Calculated properties

Within r2SCAN, orthorhombic yttrium tantalate (Cmc2<sub>1</sub>) is found to have an atomic volume of 13.2 A^3/atom. Measurements on YTaO4 (P2/c) find a volume of 12.21 Å³/atom (diffraction).
rhombohedral Cu<sub>3</sub>TaS<sub>3</sub>Te (R3m) (+2% [1-100] uniaxial strain, lateral dimensions fixed) was studied in PBEsol, where its CBM effective mass equals 1.15 m_0.
Within WC, rhombohedral Mo<sub>3</sub>CrN<sub>4</sub> (R-3m) is found to have a spin polarization near the Fermi level of 25.40 %.
Within SCAN+rVV10, cubic cesium hexafluoroaluminate (Fm-3m) is found to have a formation energy per atom of -3.48 eV/atom.
tetragonal Cs<sub>2</sub>InH<sub>5</sub> (P4/mmm) was studied in SevenNet-l3i5 (machine-learned potential) (remark: without LO-TO splitting), where its top zone-centre optical mode equals 1291 cm^-1.
Within LDA, Pt2Ge3 (P63/mmc) is found to have a DOS within ~0.2 eV of E<sub>F</sub> of 0.375 states/eV per atom.
rhombohedral InAl<sub>3</sub>Sb<sub>2</sub>As<sub>2</sub> (R3m) was studied in MACE-MPA-0 (machine-learned potential), where its formation energy per atom equals -0.23 eV/atom.
rhombohedral Mo<sub>6</sub>Pt<sub>7</sub> (R-3m) was studied in EAM (force field) (remark: without LO-TO splitting), where its top zone-centre optical mode equals 291 cm^-1.
Within r2SCAN+SOC, Ni (Fm-3m) (-1.5% uniaxial strain along [111]) is found to have a magnetic moment of 0.71 Bohr magnetons per atom. In the lab, unstrained Ni (Fm-3m) shows a saturation moment per atom of 0.606 μB (extrapolated to 0 K).
Within rev-vdW-DF2, monoclinic YInCl<sub>6</sub> (C2/c) is found to have a formation energy per atom of -1.86 eV/atom.
Within PET-OMat-S (machine-learned potential), hexagonal iridium monoboride (P-6m2) is found to have an atomic volume of 10.9 A^3/atom.
Within PBEsol, tetragonal Cs<sub>2</sub>CuH<sub>4</sub> (I4/mmm) is found to have a calculated electronic band gap of 0.00 eV.